Computed values

BN (space group F-43m), (110) surface, 12.8 Å film; non-SCC DFTB+LJ (tight binding); computed band gap: 3.75 eV; vs measured: bulk BN (cubic, F-43m): band gap = 6.1 eV (single crystal, indirect, absorption onset, reflectance and transmittance)
orthorhombic ordered Sn0.5Si0.5O2 (space group C222_1, orthorhombic), (110) face, d_slab = 10.2 Å; HSE06@PBE; computed band gap: 4.34 eV
trigonal ordered Ga0.5Al0.5N (space group P3m1, trigonal), (11-20) face, d_slab = 4.8 Å; PBE; computed band gap: 1.52 eV
tetragonal ZrO2, (100) face, d_slab = 3.6 Å; vdW-DF; computed band gap: 3.49 eV; vs measured: bulk ZrO2 (tetragonal, P42/nmc): band gap = 5.8 eV
orthorhombic NiCoB (space group Ima2, orthorhombic), (010) face, d_slab = 4.9 Å; PBEsol; computed band gap: 0.00 eV
trigonal ZnMg2O3 (space group P-3m1, trigonal), (10-10) face, d_slab = 10.3 Å; WC (remark: doubtful: so small a gap may close between the k-points); computed band gap: 0.03 eV
tetragonal ordered Sn2.5Ge0.5C2 (space group I-4, tetragonal); PBE (remark: doubtful: the gap is so narrow that the bands may be crossed or inverted); computed band gap: 0.11 eV
monoclinic ScLuGa2O6 (space group Cm, monoclinic); r2SCAN; computed band gap: 3.15 eV
monoclinic Al4Mg3 (space group C2/m, monoclinic); optB86b-vdW; computed band gap: 0.00 eV
Hf3Ge2 (space group P4/mbm), (100) surface, 14.2 Å film; LDA; computed band gap: 0.00 eV; vs measured: bulk Hf3Ge2 (P4/mbm): band gap = 0 eV (metallic, no gap)
tetragonal ZnCd2S3 (space group I-4m2, tetragonal), (100) face, d_slab = 8.1 Å; PBE+D3(BJ); computed band gap: 1.77 eV
monoclinic AlBiO3 (space group C2/m, monoclinic), (001) face, d_slab = 13.5 Å; HSE06@PBE; computed band gap: 2.81 eV
monoclinic Al3GaIn2As6 (space group Cm, monoclinic); LDA; computed band gap: 0.51 eV
alpha-NaFeO2-type HfSrN2 (space group R-3m, rhombohedral), (11-20) face, d_slab = 6.6 Å; HSE06@PBE; computed band gap: 1.90 eV
NiZr, film, in (001) orientation,, approximately 8 Å thick; PBEsol; computed band gap: 0.00 eV
SnGe2Si5 (space group Amm2); HSE06 (remark: doubtful: the step to a band edge, which was taken from another method's bands, may not hold here); computed band gap: 0.31 eV
Sn8AuPt, film, in (010) orientation,, film thickness ~12 Å, plane indexed on the ordered lattice, Ga replacing the outermost Sn atoms; r²SCAN+rVV10+SOC; computed band gap: 0.00 eV
monoclinic ordered Ge0.5Sn2.5N4 (space group Pm, monoclinic); HSE06@PBE; computed band gap: 1.16 eV
rhombohedral BeGePAs (space group R3m, rhombohedral); LDA; computed band gap: 0.00 eV
monoclinic ordered Sc0.5Al0.5N (space group Cm, monoclinic); PBE0; computed band gap: 4.98 eV
rhombohedral NbLiO3 (space group R3c, rhombohedral); HSE06@PBE; computed band gap: 5.46 eV; vs measured: band gap = 4.0 eV (approximate)
monoclinic AlGa3As3Sb (space group Cm, monoclinic), (010) face, d_slab = 8.2 Å; HSE06@PBE; computed band gap: 1.47 eV
orthorhombic ordered Mg0.25Zn0.75S (space group Pmn2_1, orthorhombic), (100) face, d_slab = 3.8 Å; PBE+D3(BJ); computed band gap: 3.71 eV; vs measured: Mg0.25Zn0.75S (alloy, P63mc): band gap = 3.95 eV (film, 300 K, optical transmission)
rutile GeO2, (100) face, d_slab = 4.4 Å; PBE+D3; computed band gap: 2.66 eV; vs measured: bulk GeO2 (rutile, P42/mnm): band gap = 4.68 eV
AgCs2SbCl6 double perovskite (space group Fm-3m, cubic); HSE06@PBE; computed band gap: 2.18 eV
spinel Rh2ZnO4; HSE06@PBE; computed band gap: 2.65 eV; vs measured: band gap = 2.2 eV (spinel, approximate value)
tetragonal ordered CsCl0.2Br0.8 (space group I4/m, tetragonal); PBEsol; computed band gap: 4.38 eV
trigonal ZnCdSSe (space group P3m1, trigonal), (11-20) face, d_slab = 8.2 Å; PBE0@PBE; computed band gap: 3.52 eV; vs measured: Cd0.5Zn0.5S0.5Se0.5 (wurtzite, P63mc): band gap = 2.45 eV (film, 300 K, optical transmission)
monoclinic Sb2OTe2 (space group C2/m, monoclinic), free-standing 2D crystal, layer number N = 1; HSEsol; computed band gap: 1.39 eV
monoclinic Ni4Co (space group C2/m, monoclinic), (001) face, d_slab = 5.2 Å; r2SCAN; computed band gap: 0.00 eV
Si5C3Ge2 (space group C2); HSE06@PBE; computed band gap: 1.14 eV
rhombohedral Cd2PI (space group R3m, rhombohedral), (11-20) face, d_slab = 6.5 Å; PBEsol; computed band gap: 1.61 eV